Simulation summary

According to SCAN, a freestanding sheet of tungsten(IV) telluride (biaxially strained in plane by +0.75%) has an electron band mass of 0.26 m₀.
According to PBE, diamond-cubic Ge in Fd-3m has a density of 5.048 g/cm³, a mean nearest-neighbour (NN) spacing of 2.494 Å, a lattice parameter along the a axis of 5.760 Å and a mean distance between the germanium site and the 4 closest atoms of 2.494 Å. As measured, it has a density of 5.323 g/cm³ (at STP) and a = 5.658 Å (diamond, table headed low temperature).
According to LDA, GaBN2 in P3m1, #156 ((0001)-plane biaxial strain: +1.6%, cell clamped out of plane) has a calculated band gap Eg of 3.06 eV.
At the PBE level, Pb2ZrHfO6 in P4/mmm (at 9 GPa) shows a relative volume change of -4.918 %.
According to PET-OMAD-S (machine-learned potential), ordered Hg0.8Cd0.2Se0.2Te0.8 in R3m, #160 has a softest optical mode frequency at q = 0 (negative if unstable) of 14.10 cm⁻¹.
According to SevenNet-l3i5 (machine-learned potential), wurtzite mercury(II) telluride in P63mc, #186 ((11-20) in-plane biaxial strain of -1.2%) has a strain-induced change in total energy of 1.609 meV/atom and a mean in-plane normal stress in the tension-positive convention of -0.565 GPa.
According to PBEsol, beta-Sn3N4 in P63/m (-4.5% uniaxial strain along [0001]) has an average lateral strain of 1.229 %.
According to PBEsol, NiAs-type molybdenum mononitride in P63/mmc, #194 ((11-20) in-plane biaxial strain of +1.6%) has a calculated band gap Eg of 0.00 eV. In experiments on unstrained MoN (phase not stated), the band gap is 0 eV (a metal, no gap).
At the HSEsol level, ordered Hf0.5Zr0.5SiO4 in C2/m, #12 shows a calculated minimum direct energy gap of 4.266 eV.
According to HSE06@PBE, hafnium(IV) oxide in P42/nmc, #137 (under uniaxial strain of +2% in the [001] direction, other dimensions fixed) has a calculated minimum direct energy gap of 6.529 eV. Measurements on unstrained HfO2 (monoclinic, P21/c) find a smallest direct gap of 5.61 eV (powder, 300 K, diffuse reflectance).
According to PBEsol, rutile tin(IV) oxide ((001) in-plane biaxial strain of +1.6%) has a softest optical mode frequency at q = 0 (negative if unstable) of 117.6 cm⁻¹.
According to MACE-MPA-0 (machine-learned potential), HfSnO4 in Pmmn, #59 has a V/N of 11.5 Å^3/atom.
According to PBE, Pb3WO5BrCl in Cmcm, #63 ((010) in-plane biaxial strain of -2%) has a mh* (harmonic average over directions) of 0.840 m₀, a strain-induced change in total energy of 4.279 meV/atom and a mean in-plane normal stress in the tension-positive convention of -1.728 GPa.
According to LDA, Ni6HgSn in R-3m (remark: doubtful) has a D(E) averaged from about 0.2 eV below to about 0.2 eV above EF of 0.823 states/eV per atom.
At the r²SCAN level, MoNbS3Se in Pm, #6 shows a D(E) averaged from about 0.2 eV below to about 0.2 eV above EF of 0.422 states/eV per atom.
At the MACE-MPA-0 (machine-learned potential) level, Ta3SnSe6 in P63/mcm, #193 shows a V/N of 24.2 Å^3/atom.
At the PBEsol level, iridium monosilicide in P213, #198 (+0.5% [001] uniaxial strain) shows a calculated band gap Eg of 0.00 eV.
According to PBEsol, KBiTiO4 in P4/nmm, #129 has a density of 6.187 g/cm³, a mean nearest-neighbour (NN) spacing of 2.095 Å, a lattice parameter along the a axis of 3.811 Å, a lattice constant c of 13.31 Å and a mean distance between the bismuth site and the 9 closest atoms of 2.578 Å.
According to PBEsol, ScInY2O6 in R3, #146 ((10-10) in-plane biaxial strain of -2%) has a lattice constant c of 14.25 Å, a density of 5.622 g/cm³, a mean nearest-neighbour (NN) spacing of 2.106 Å, a d_min(In–first shell) of 2.107 Å, a distance from indium to the furthest atom in its first coordination sphere of 2.274 Å and an out-of-plane strain ε⊥ for the (10-10) orientation of 1.845 %.
According to SevenNet-0 (machine-learned potential), TiMn2 Laves phase ((0001) in-plane biaxial strain of -2%) has a strain-induced change in total energy of 7.554 meV/atom and a mean in-plane normal stress in the tension-positive convention of -5.030 GPa.
At the r²SCAN level, wurtzite cadmium monosulfide (applied [11-20]–[0001] shear of +4.5%) (remark: without LO-TO splitting) shows an ω_max(Γ) of 295 cm⁻¹. Experiment gives CdS (F-43m) a highest zone-centre phonon of 246 cm⁻¹ (film, 4.1 nm, 100 K, in situ resonant Raman).
According to HSEsol, W2TeO9 in Imma, #74 (ordered Imma structure with 44% unlike-atom pairs) (remark: doubtful: it includes the strain energy of another functional's geometry) has a total-energy difference E − E(ordered Cmmm) of -8.035 meV/atom.
At the PET-OMat-S (machine-learned potential) level, GaAlNP in P3m1, #156 (P = 1.5 GPa) shows a softest optical mode frequency at q = 0 (negative if unstable) of 72.01 cm⁻¹.
At the SevenNet-l3i5 (machine-learned potential) level, strontium aluminum tantalate in P4/mmm, #123 ((001) in-plane biaxial strain of +0.5%) shows a strain-induced change in total energy of 0.668 meV/atom and a mean in-plane normal stress in the tension-positive convention of 1.716 GPa.